{"formula": "SnBa2O2Se2", "sg": "#139", "xc": "r²SCAN", "static dielectric constant": 20.3}
{"formula": "strontium rhodium tantalum oxide (Sr4RhTaO8)", "sg": "#65", "xc": "r²SCAN", "static dielectric constant": 18.1}
{"formula": "AgInS2", "sg": "R-3m", "xc": "r²SCAN", "static dielectric constant": 24.7}
{"formula": "Y2O2Se", "sg": "P63/mmc", "xc": "r²SCAN", "static dielectric constant": 13.2}
{"formula": "BiMg2O6P", "sg": "#63", "xc": "r²SCAN", "static dielectric constant": 15.1}
{"formula": "Cs2PbN2O6Cl2", "sg": "#141", "xc": "r²SCAN", "static dielectric constant": 13.8}
{"formula": "Cd2P2Se6", "sg": "#148", "xc": "r2SCAN and r2SCAN+rVV10", "static dielectric constant": 11.9}
{"formula": "MgGeO3", "sg": "#11", "observed": "MgGeO3 (Pbca): static permittivity 6.8 (polycrystal, microwave dielectric measurement)", "xc": "r2SCAN and r2SCAN+rVV10", "static dielectric constant": 6.7}
{"formula": "Ba2Hf3Se8", "sg": "C2/m", "xc": "r2SCAN and r2SCAN+rVV10", "static dielectric constant": 19.3}
{"formula": "LiMnO5P", "sg": "#2", "xc": "r2SCAN+U and HSE06", "static dielectric constant": 16.2}
{"formula": "potassium sodium aluminum phosphide (K2NaAlP2)", "sg": "#72", "xc": "r2SCAN and r2SCAN+rVV10", "static dielectric constant": 9.6}
{"formula": "Al3SnB4O12", "sg": "#155", "xc": "r2SCAN and HSE06", "static dielectric constant": 14.7}
{"formula": "hafnium titanium nickel antimonide (Hf2TiNi4Sb4)", "sg": "#121", "xc": "r²SCAN", "static dielectric constant": 22.6}
{"formula": "indium tin sulfide (In2Sn3S7)", "sg": "#11", "xc": "r²SCAN", "static dielectric constant": 61.1}
{"formula": "BiS2", "sg": "C2/m", "xc": "r2SCAN and r2SCAN+rVV10", "static dielectric constant": 39.3}
{"formula": "potassium chromium oxide (KCr3O8)", "sg": "#12", "xc": "r2SCAN+U and HSE06", "static dielectric constant": 7.3}
{"formula": "yttrium iridium oxide (YIrO4)", "sg": "#14", "xc": "PBEsol+U", "static dielectric constant": 32.7}
{"formula": "C10H16CoO10", "sg": "#2", "xc": "r2SCAN+U+rVV10 and HSE06", "static dielectric constant": 4.5}
{"formula": "barium zirconium sulfide (Ba4Zr3S10)", "sg": "#139", "xc": "r2SCAN and r2SCAN+rVV10", "static dielectric constant": 62.2}
{"formula": "CuNaKSi4O10", "sg": "#2", "xc": "r2SCAN and HSE06", "static dielectric constant": 5.7}
{"formula": "HfGeS3", "sg": "Pnma", "xc": "r2SCAN and r2SCAN+rVV10", "static dielectric constant": 15.7}
{"formula": "CrAsTe", "sg": "#198", "xc": "r2SCAN and PBEsol+U", "static dielectric constant": 22.9}
{"formula": "BiSb3Te6", "sg": "#11", "xc": "r2SCAN and r2SCAN+rVV10", "static dielectric constant": 65.9}
{"formula": "potassium silver vanadium selenide (K2AgVSe4)", "sg": "#70", "xc": "r2SCAN and r2SCAN+rVV10", "remark": "has imaginary modes", "static dielectric constant": 8.3}
{"formula": "Al9CrO18B2", "sg": "#1", "xc": "r2SCAN+U and HSE06", "static dielectric constant": 6.4}
{"formula": "Ba3OS2", "sg": "#164", "xc": "r2SCAN and r2SCAN+rVV10", "static dielectric constant": 25.1}
{"formula": "Tl2SeO4", "sg": "#62", "xc": "r²SCAN", "static dielectric constant": 21.5}
{"formula": "strontium lanthanum manganese oxide (Sr4LaMn5O13)", "sg": "#6", "xc": "r2SCAN+U and HSE06", "static dielectric constant": 19.3}
{"formula": "C7H14O2Cl2", "sg": "#1", "xc": "r2SCAN and r2SCAN+rVV10", "static dielectric constant": 3.0}
{"formula": "wurtzite MgS", "sg": "P63mc", "observed": "MgS (rock salt, Fm-3m): static permittivity 11", "xc": "r²SCAN", "static dielectric constant": 6.3}
{"formula": "Sr6CaHfB6O18", "sg": "#148", "xc": "r²SCAN", "static dielectric constant": 11.7}
{"formula": "copper zirconium selenide (Cu2ZrSe3)", "sg": "#12", "xc": "r²SCAN", "static dielectric constant": 16.0}